DFT results

compound & symmetry & system & functional & remark & result & lab value \\
\hline
Hf2Pd & I4/mcm & - & PBEsol+DMFT & - & largest lasting moment of a d shell in the paramagnet 0.006 μB; largest instantaneous moment of a d shell 0.830 μB; mass enhancement of the quasiparticles 1.003 & - \\
Mg8Te7O & P3m1 & - & r²SCAN & doubtful & hole mass (harmonic mean over directions) 0.568 m_e & - \\
lanthanum niobate (LaNbO4) & I4_1/a & ε = +3% along [001], all other strain components zero & GW (G0W0 from HSE06) & - & computed band gap 6.55 eV & LaNbO4 (C2/c): optical gap 4.35 eV (from a fit that allows for excitons, at an unstated temperature, by diffuse reflectance, on a powder) \\
Sr4CaCdO6 & C2/m & - & PBEsol & - & bulk modulus 102 GPa & - \\
VCrIr3Mn3 & P-6m2 & -2% uniaxial strain parallel to [11-20] & PBEsol & - & volume 12.2 Å³/atom & - \\
TaTiW2 & Fm-3m & - & mBEEF & - & formation energy -0.02 eV/atom & - \\
Ti3Zn2Ge & P4/mmm & - & PBEsol & - & density of states within about 0.2 eV of the Fermi level 0.921 states/eV per atom; spin polarisation near the Fermi level -2.15 %; shear modulus (Hill average) 47.39 GPa; Young's modulus (Hill average) 126.2 GPa; elastic constant C11 177.7 GPa; elastic constant C12 99.81 GPa & - \\
Sn4Se3Te & R-3m & - & HISS & - & volume 28.2 Å³/atom & - \\